HSE06+D3 run on cubic SrTiO3 [Pm-3m] finished: elastic modulus C33 = 388 GPa, elastic modulus C44 = 131 GPa, elastic modulus C66 = 131 GPa [lab value: C44 123.6 GPa (single crystal, 293 K, ultrasonic)]
r2SCAN+U run on gadolinium orthoferrite (GdFeO3) finished: elastic modulus C33 = 301 GPa, elastic modulus C44 = 91.2 GPa, elastic modulus C66 = 115 GPa
r2SCANh run on Mg10Si3O14(OH)4 [Pnn2, #34] finished: elastic modulus C33 = 298 GPa, elastic modulus C44 = 94.9 GPa, elastic modulus C66 = 94.8 GPa
LAK run on B1 RbBr finished: elastic modulus C33 = 43.5 GPa, elastic modulus C44 = 4.0 GPa, elastic modulus C66 = 4.0 GPa [lab value: C44 3.83 GPa (rocksalt)]
PBEsol run on MgCu2-type CaAl2 finished: elastic modulus C33 = 118 GPa, elastic modulus C44 = 43.2 GPa, elastic modulus C66 = 43.2 GPa
optB86b-vdW run on chalcopyrite CuInTe2 finished: elastic modulus C33 = 61.3 GPa, elastic modulus C44 = 25.8 GPa, elastic modulus C66 = 26.5 GPa
HSEsol run on hexagonal ReB2 finished: elastic modulus C33 = 1145 GPa, elastic modulus C44 = 302 GPa, elastic modulus C66 = 267 GPa [lab value: C33 1023 GPa (hexagonal ReB2 type, 295 K, resonant ultrasound spectroscopy), C44 269 GPa (hexagonal ReB2 type, 295 K, resonant ultrasound spectroscopy), C66 241 GPa (hexagonal ReB2 type, 295 K, resonant ultrasound spectroscopy)]
HSE06 run on diamond-cubic Ge [Fd-3m, #227] finished: elastic modulus C33 = 128 GPa, elastic modulus C44 = 68.8 GPa, elastic modulus C66 = 68.8 GPa [lab value: C44 67.1 GPa (diamond structure)]